Calculated properties

MACE-MPA-0 (machine-learned potential) run on WRu₃ [I4/mmm] finished: volume per atom = 14.6 Å³ per atom
EAM (force field) run on Pt [Fm-3m], (001) surface, 9.8 Å film finished: E_surf = 1.74 J/m^2; vs observed: Pt (Fm-3m): mean surface energy = 2.28 J/m² (at the melting point)
LDA run on TiCo₄Ge₆ [I4̄2m] finished: N(E) within ~0.4 eV of E_F = 0.602 states/eV per atom
r²SCAN+SOC run on MgZr2Mo [P4/mmm], (110) surface, 9.6 Å film finished: E_surf = 1.73 J/m^2
RPA@r²SCAN run on SrTaNO₂ [I4cm] finished: enthalpy of formation = -2.59 eV per atom
HSE06+D3(BJ) run on Cu₂TiTe₃ [P2₁/m], freestanding sheet, layer count 2 (remark: doubtful) finished: theoretical bandgap energy = 0.42 eV
r²SCAN run on Ga₄BNP₄(010) slab [Cm], 3.6 Å thick film finished: E_surf = 0.50 J/m^2
HSE06 run on Zr₄Ag₃AuZn₈ [Imm2] finished: volume per atom = 17.3 Å³ per atom
GGA-PBEsol run on Mg₈Pt₄Pd₂ZnIn [P2/m] finished: volume per atom = 16.2 Å³ per atom
HISS run on hexagonal ZnTe [P6₃mc], Pb_{Zn} defect, 1/18 substitution finished: theoretical largest E_g near the Fermi energy = 1.837 eV, theoretical ε(lowest unoccupied) − ε(highest occupied) = 1.837 eV; vs observed: ZnTe (P63mc): band gap = 2.3 eV (nanostructure, micro-photoluminescence of single nanowires at room temperature)
HISS run on trirutile-type NiSb₂O₆(100) slab, 7.0 Å thick film finished: electron affinity = 5.88 eV
HSE06 run on Sc3CoGa3Ge2 [P31m], Al substituting for Ge, 1 in 6 (remark: doubtful: it includes the strain energy of another functional's geometry) finished: substitution energy = 0.67 eV